Q: What does r²SCAN give for hexagonal Zr<sub>3</sub>RhGa<sub>3</sub>Ge<sub>2</sub> [P-62m]?
A: The a is 6.718 Å, the lattice parameter c is 3.967 Å, the volumetric mass density is 7.828 g/cm^3 and the ⟨d<sub>NN</sub>⟩ is 2.652 Å.

Experimentally, AlAs (F-43m) has a volume of 22.67 Å³/atom (diffraction).
Q: What does PET-OMat-S (machine-learned potential) give for wurtzite AlAs [P63mc]?
A: The volume is 23.6 Å³ per atom.

Q: What does PBEsol give for rhombohedral Ga<sub>3</sub>AlN<sub>3</sub>P [R3m] (+2% biaxial strain in the (0001) plane)?
A: The volume is 13.5 Å³ per atom.

Q: What does rVV10 give for Sn2TiS3Se3 [P3m1]?
A: The theoretical E<sub>g</sub> (direct) is 0.370 eV.